Simulation summary

Q: What does WC give for tetragonal ZrAuCd2 (space group P4/mmm) (lattice fixed to that of ZrAuIn2)?
A: The density of states within about 0.2 eV of the Fermi level is 0.982 states/eV per atom and the mean Fermi velocity is 3.952 10⁵ m/s.

Q: What does r2SCAN give for PtPdAgIn (space group Cmm2)?
A: The volume is 16.8 Å³/atom.

Task: estimate the PBEsol result for cubic Mo6RuCo (space group Pm-3).
Answer: net moment 0.14 μB/atom

Q: What does OFR2 give for orthorhombic TaMo3CN (space group Imm2) (remark: doubtful: it includes the strain energy of another functional's geometry)?
A: The energy of formation is -0.40 eV/atom.

Task: estimate the HSE06 result for rhombohedral LaAlO3 (space group R-3c) (+0.75% shear strain between [1-100] and [11-20]) (remark: doubtful: the cell may not be fully relaxed).
Answer: computed smallest direct gap 5.255 eV
In the lab, unstrained LaAlO3 (R-3c) shows a band gap of 5.6 eV (single crystal, optical measurement).

Q: What does PBEsol give for tetragonal InYSn2 (space group P4/mmm)?
A: The volume is 24.6 Å³/atom.

Q: What does MS0 give for rhombohedral In3Al2P3As2 (space group R3m) (under 6 GPa)?
A: The volume is 23.0 Å³/atom.

Q: What does HSE06 give for L12 MnNi3 (-1% uniaxial deformation along [110])?
A: The volume is 11.5 Å³/atom.
In the lab, unstrained MnNi3 (Pm-3m) shows a volume of 11.60 Å³/atom (diffraction).

Task: estimate the r2SCAN result for PbTaO3 (space group Pm-3m).
Answer: volume 13.3 Å³/atom

Task: estimate the r2SCAN result for HfTiVN3 (space group P3m1) (+0.8% biaxial strain in the (0001) plane).
Answer: density of states within about 0.2 eV of the Fermi level 0.503 states/eV per atom, energy relative to the unstrained cell 1.728 meV/atom and mean in-plane stress, positive in tension 3.408 GPa

Task: estimate the AM05 result for orthorhombic TiPtCu2 (space group Cmcm) (remark: doubtful: it includes the strain energy of another functional's geometry).
Answer: energy of formation -0.40 eV/atom

Task: estimate the r2SCAN result for Hg4ZnSe2Te3 (space group Imm2).
Answer: lattice constant a 4.459 Å, lattice constant b 4.482 Å, lattice constant c 31.56 Å, density 7.415 g/cm³ and mean distance to the nearest neighbour 2.711 Å

Q: What does HSE06 give for InAl3NSb3 (space group R3m)?
A: The energy of formation is -0.14 eV/atom.

Q: What does r2SCAN give for tetragonal ScCo2Ag (space group P4/mmm)?
A: The density of states within about 0.4 eV of the Fermi level is 0.588 states/eV per atom, the spin polarisation near the Fermi level is -47.06 %, the highest zone-centre vibration of the computed cell is 285.4 cm⁻¹ and the largest spin moment on one atom is 1.474 μB.

Q: What does rev-vdW-DF2 give for 4H-tin disulfide (-1% biaxial strain parallel to (0001)) (remark: without LO-TO splitting)?
A: The top optical phonon is 351 cm-1.
Experiment gives unstrained SnS2 (P-3m1) a highest zone-centre phonon of 339 cm⁻¹ (single crystal, room-temperature far-infrared reflectivity).

Task: estimate the r2SCAN result for monoclinic CaCdH2O2F2 (space group Pm).
Answer: lattice constant a 4.869 Å, lattice constant b 3.500 Å, lattice constant c 5.545 Å, density 3.945 g/cm³, mean distance to the nearest neighbour 1.505 Å and β of the conventional cell 90.33 °

Q: What does DD-r²SCANH+SOC give for BaYCuSe3 (space group Cmcm) (-2% biaxial strain in the (001) plane)?
A: The computed smallest direct gap is 2.260 eV.

Q: What does r2SCAN give for TiNb2Au9 (space group P-3m1) (remark: doubtful: two programs disagree under PBEsol)?
A: The density of states within about 0.4 eV of the Fermi level is 0.852 states/eV per atom and the largest spin moment on one atom is 1.819 μB.

Task: estimate the PET-MAD-S 1.6 (machine-learned potential) result for tetragonal Cu2HgSiSe4 (space group I-42m).
Answer: volume 22.6 Å³/atom

Task: estimate the SCAN0 result for monoclinic HgTl2PbBr4 (space group C2/m).
Answer: computed band gap 3.34 eV

Q: What does HSEsol give for orthorhombic Mg3ZnCd (space group Imm2) (under 2 GPa)?
A: The computed band gap is 0.00 eV.

Q: What does MACE-MPA-0 (machine-learned potential) give for tetragonal HfZrN2O (space group I4mm) (+1% uniaxial deformation along [110])?
A: The volume is 17.9 Å³/atom.

Q: What does r2SCAN give for monoclinic Ga2AlN2As (space group Cm)?
A: The computed band gap is 0.00 eV.

Task: estimate the PBEsol result for CaRh3Sn2 (space group P6mm).
Answer: resistivity times mean free path, ρλ (along c) 5.665 10⁻¹⁶ Ω m², Poisson's ratio (Hill average) 0.276, longitudinal speed of sound in a polycrystal 4.970 km/s, transverse speed of sound in a polycrystal 2.766 km/s and elastic Debye temperature 340.3 K

Q: What does r²SCAN+rVV10 give for Sc2Ni2Si (space group Immm)?
A: The density of states within about 0.2 eV of the Fermi level is 0.729 states/eV per atom.

Task: estimate the PBEsol result for orthorhombic MgPd5 (space group Cmmm).
Answer: density of states within about 0.2 eV of the Fermi level 1.037 states/eV per atom, shear modulus (Hill average) 59.70 GPa, Young's modulus (Hill average) 160.2 GPa, Poisson's ratio (Hill average) 0.341, longitudinal speed of sound in a polycrystal 4.871 km/s and transverse speed of sound in a polycrystal 2.390 km/s

Q: What does r2SCAN give for trigonal In2Al2PAs3 (space group P3m1) (+1.2% biaxial strain parallel to (10-10))?
A: The volume is 25.3 Å³/atom.

Q: What does PBEsol give for orthorhombic Cu2Al (space group Cmcm)?
A: The computed band gap is 0.00 eV.

Task: estimate the rVV10 result for GaSeBr (space group P21/m) (on the lattice of GaSeCl).
Answer: lowest optical phonon at the zone centre (negative if imaginary) 39.91 cm⁻¹

Q: What does PBEsol give for monoclinic yttrium pyrogermanate (space group C2/m) (-1% biaxial strain parallel to (001)) (remark: without LO-TO splitting)?
A: The top optical phonon is 944 cm-1.

Task: estimate the rigid-ion Morse (force field) result for orthorhombic GeTiO4 (space group Cmmm).
Answer: volume 9.9 Å³/atom

Task: estimate the r2SCAN result for tetragonal BaMg2In2 (space group I4/mmm) (lattice fixed to that of BaMg2Au2).
Answer: mean distance to the nearest neighbour 2.960 Å and mean distance from the In site to its 5 nearest neighbours 2.836 Å